Simulation summary

CuNbO3 in C2/m was studied in HSE06, where its highest Γ-point phonon frequency without LO–TO splitting (HSE06) equals 926 cm-1, its IR intensity of the strongest mode (HSE06) equals 1314 km/mol per formula unit, its HSE06 total integrated infrared absorption intensity per unit volume equals 97.46 km/mol per Å³, its strongest IR line intensity normalized to the sum of all IR intensities, calculated with HSE06 equals 19 % and its HSE06 frequency of the most intense IR mode equals 777 cm-1.

Within r2SCAN+rVV10, the (001) surface of PbY2Te4 in P2/m is found to have a valence band maximum below the vacuum level of 4.57 eV.

kesterite Cu2ZnSiS4 in I-4 was studied in strained cells' stresses (r2SCAN+rVV10), where its longitudinal modulus used as AMSET input equals 142 GPa.

Measurements on PdIn (Pm-3m) find a formation enthalpy of -122.8 kJ/mol (powder, 320 K, liquid-tin solution calorimetry). CsCl-type PdIn was studied in r2SCAN, where its formation energy equals -0.57 eV/atom.

Within r2SCAN+rVV10, ordered Hg$_{0.8}$Zn$_{0.2}$Te (11$\bar{2}$3) in R3m, No. 160 is found to have a γ$_{surf}$ of 0.31 J m⁻².

CsCl-type DyZn was studied in r2SCAN (remark: 4f moments left out), where its maximum on-site magnetic moment equals 0.05 Bohr magnetons, its magnetisation μ$_{0M}$ equals 0.03 T and its abs((N_↑ − N_↓)/(N_↑ + N_↓)) at E$_{F}$ equals 7 %.

When MnAu2 (I4/mmm) is measured, the ordered moment is 3 μB (CaC2 type, for Mn) and the saturation moment per atom is 1.13 μB (tetragonal, in a saturating field, field-induced ferromagnetic state, fields up to 300 kOe, pulsed-field magnetization). Within r2SCAN, MnAu$_{2}$ in I4/mmm, No. 139 (remark: the magnetic order is undecided) is found to have a maximum on-site magnetic moment of 4.16 Bohr magnetons, a magnetisation μ$_{0M}$ of 0.98 T, an abs((N_↑ − N_↓)/(N_↑ + N_↓)) at E$_{F}$ of 15 % and a lowest energy among non-FM spin configurations, referenced to FM of 1 meV per magnetic atom.

Within r2SCAN, MgAuSb in F$\bar{4}$3m, No. 216 is found to have a ρ$_{calc}$ of 8.40 g/cc, an E$_{compound}$ − E$_{competing}$ phases of -69 meV atom⁻¹, an energy of cohesion of 3.03 eV/atom and an electronic density of states at the Fermi level N(E$_{F}$) of 0.13 per eV per atom.

The (10-1) surface of Ga3AsTeSe2 in Cm was studied in r2SCAN+rVV10, where its γ$_{surf}$ equals 0.60 J m⁻².

Rb$_{3}$RhF$_{6}$ in Fm$\bar{3}$m, No. 225 was studied in r2SCAN+rVV10, where its cell volume per atom equals 18.6 A^3/atom.

Within r2SCAN, SrZnSbF in P4/nmm is found to have a ρ$_{calc}$ of 5.58 g/cc, an E$_{compound}$ − E$_{competing}$ phases of -9 meV atom⁻¹ and an energy of cohesion of 3.65 eV/atom.

The (3-1-21) surface of Nb3Mo3AlSn in R3 was studied in r2SCAN+rVV10, where its γ$_{surf}$ equals 2.77 J m⁻².

Ca4As2S in I-42d was studied in r2SCAN+rVV10, where its formation energy equals -1.69 eV/atom.

Within G0W0@r2SCAN, Pt$_{3}$Au in Pm$\bar{3}$m, No. 221 is found to have a hot-electron lifetime at 2 eV (G0W0) of 5.8 fs, a G0W0 electron inelastic mean free path at 2 eV of 5.8 nm, a G0W0 electron inelastic mean free path at 5 eV of 3.1 nm, a G0W0 hole lifetime at 2 eV of 2.3 fs and an inelastic scattering length of holes at 2 eV in the G0W0 approximation of 1.1 nm.

Within r2SCAN, Fe$_{13}$Ge$_{2}$ in P$\bar{1}$, No. 2 is found to have a hyperbolic bandwidth of 0.00 eV, a chroma of 4, a L* value of 78, a CIELAB red–green component of 1, a b* of 3 and a lowest plasma energy E$_{p}$ over electric-field directions of 3.97 eV.

Within r2SCAN, ordered Ba$_{1.5}$Sr$_{0.5}$MgSi$_{2}$O$_{7}$ (111) in Cm, No. 8 is found to have a γ$_{surf}$ of 0.98 J m⁻².